DFT results

Crystal & Symmetry & Case & Theory & Remark & Result & observed \\
\hline
LiNi$_{2}$Cu$_{3}$ & R$\bar{3}$m, no. 166 & - & r2SCAN+rVV10 & the magnetic order is undecided & maximum local magnetic moment 0.34 μB; μ$_{0M}$ 0.00 T; magnitude of the spin polarization at the Fermi level 0.00 %; energy gain of the FM state over the most stable alternative spin configuration -2 meV per magnetic atom & - \\
Mg$_{3}$In$_{2}$Se$_{6}$ & R$\bar{3}$m, no. 166 & - & HSE06 & - & theoretical minimum vertical gap between the valence and conduction bands 1.57 eV & - \\
Sb$_{2}$AsSe$_{2}$ & C2/m, no. 12 & (2 0 $\bar{1}$) slab & r²SCAN & - & valence band maximum below the vacuum level 4.49 eV & - \\
La$_{4}$ScN$_{4}$ & I4/m, no. 87 & - & r²SCAN & - & elongation of the equilibrium crystal shape 1; Wulff shape flatness 1.47; surface area fraction of the dominant form on the equilibrium crystal shape 51 %; weighted surface energy of the Wulff shape 0.63 J/m²; 5 nm particle formation energy -1.281 eV per atom; equilibrium crystal shape (ECS) sphericity Ψ 0.90 & - \\
La$_{3}$CSb & P6$_{3}$/mmc, no. 194 & - & r²SCAN & - & maximum local magnetic moment 0.09 μB; μ$_{0M}$ 0.09 T; magnitude of the spin polarization at the Fermi level 2 % & - \\
TlSbP$_{2}$S$_{6}$ & P2$_{1}$, no. 4 & - & r2SCAN+rVV10 & - & density ρ 3.98 g/cm^3; decomposition energy (negative if stable) -21 meV atom⁻¹; crystal binding energy relative to isolated atoms 3.46 eV per atom & - \\
NaBa$_{2}$O & Cmme, no. 67 & - & r2SCAN+rVV10 & - & theoretical energy gap 0.00 eV & - \\
Ag$_{4}$TeO$_{5}$ & C2/c, no. 15 & - & r²SCAN & - & ΔE for the lowest-energy site swap of two unlike atoms 2.36 eV & - \\
Ruddlesden-Popper Ba$_{2}$ZrO$_{4}$ & - & (0 0 1) slab & r²SCAN & - & valence band maximum below the vacuum level 3.91 eV & - \\
CO$_{2}$ & R$\bar{3}$c, no. 167 & (10$\bar{1}$4) slab & r2SCAN+rVV10 & - & valence band maximum below the vacuum level 9.22 eV & - \\
Sc5Se6 & C2/m & compare: mixture & LDA & - & DFT-LDA bandgap E$_{g}$ 0.00 eV & - \\
Zn$_{4}$O(AsO$_{4}$)$_{2}$ & P2$_{1}$/c, no. 14 & - & r²SCAN & - & mean atomic volume 11.9 A^3/atom & volume 11.88 Å³/atom (diffraction) \\
Ho$_{6}$Ni$_{2}$Ga & Immm, no. 71 & - & r²SCAN & - & mean atomic volume 23.8 A^3/atom & - \\
SrSnTeO$_{6}$ & P312, no. 149 & - & HSE06 & - & formation energy per atom -1.81 eV per atom & - \\
Ni7B3 & P63mc & (10-10) surface & PET-MAD, on structures that it relaxed and DFT didn't & on (10−10), with the saddle 0.59 eV below the gas & dissociative adsorption barrier of gas-phase H$_{2}$ (MLIP, on MLIP-relaxed structures) 0.00 eV & - \\
Pd3TlH & Pm-3m & - & r²SCAN & - & formation energy per atom -0.28 eV per atom & - \\
EuOBr & P4/nmm, no. 129 & - & r²SCAN & - & bulk modulus K 30 GPa & - \\
K$_{2}$VS$_{2}$F & P$\bar{3}$m1, no. 164 & - & r²SCAN & the magnetic order is undecided & maximum local magnetic moment 1.80 μB; μ$_{0M}$ 0.19 T; energy gain of the FM state over the most stable alternative spin configuration 0.0 meV per magnetic atom & - \\
Y(SeH)$_{2}$Br & P2$_{1}$/m, no. 11 & - & TASK & - & theoretical TASK lowest direct band gap minus fundamental band gap 0.00 eV & - \\
ZrTi$_{2}$Ga$_{4}$ & I4/mmm, no. 139 & - & r2SCAN, Reuss's bound at 300 K & - & r2SCAN-calculated K$_{Reuss}$ at 300 K 116.7 GPa & - \\
RhZn$_{16}$Sn$_{15}$As$_{24}$N$_{8}$ & P1, no. 1 & - & r²SCAN & - & modulus of rigidity 38 GPa; modulus of elasticity in tension 98 GPa & - \\
Zn$_{16}$Si$_{16}$Sb$_{31}$As & C2, no. 5 & (1 0 0) slab & r²SCAN & may be polar & E$_{surf}$ 0.73 J/m² & - \\
OsCd$_{8}$Ge$_{7}$P$_{16}$ & I$\bar{4}$, no. 82 & - & r2SCANh & - & mean atomic volume 22.2 A^3/atom & - \\
Ba$_{2}$BiF$_{2}$ & I4/mmm, no. 139 & (1 0 2) slab & r²SCAN & - & E$_{surf}$ 0.44 J/m² & - \\
cubic Sc$_{2}$O$_{3}$ & Ia$\bar{3}$, no. 206 & vanadium-on-scandium substitution & the study of a defect in HSE06 (with r2SCAN's lattice and size correction) & - & HSE06 donor charge transition level below the conduction band minimum 3.21 eV; HSE06 defect acceptor level above the VBM 4.47 eV; deepest defect level from the nearest band edge (HSE06) 2.50 eV & - \\
La$_{2}$BiN & P4/nmm, no. 129 & hydrogen in an interstitial position (H$_\text{i}$) & r2SCAN+rVV10 & - & binding energy (BE) of one additional H atom -0.01 eV; excess volume of the cell with one added H atom over the pristine cell 3.7 Å^3; total magnetic moment of the cell with one extra H atom relative to the pristine cell 0.00 μB & - \\
SrAl$_{4}$O$_{7}$ & C2/c, no. 15 & - & r²SCAN & - & density ρ 3.25 g/cm^3; decomposition energy (negative if stable) 12 meV atom⁻¹; crystal binding energy relative to isolated atoms 6.32 eV per atom & SrAl4O7 (β, orthorhombic, Cmme): density 4.84 g/cm³ (single crystal, X-ray density, phase prepared at high pressure) \\
VCo & Pm$\bar{3}$m, no. 221 & - & r²SCAN & - & modulus of elasticity in tension 269 GPa & - \\
Cu$_{8}$Ga$_{7}$SbO$_{16}$ & C2/m, no. 12 & (1 2 0) slab & r²SCAN & - & E$_{surf}$ 0.47 J/m² & - \\
Hg$_{2}$ZnS$_{3}$ & Cmc2$_{1}$, no. 36 & - & r²SCAN & - & theoretical minimum vertical gap between the valence and conduction bands 0.64 eV & - \\
Ba16Zr7WO32 & P4/mmm & - & r2SCAN0 & - & theoretical energy gap 2.48 eV & - \\
Hf3Ni4As4 & Pm & (111) surface, no spin & r²SCAN & - & E$_{surf}$ 1.51 J/m² & - \\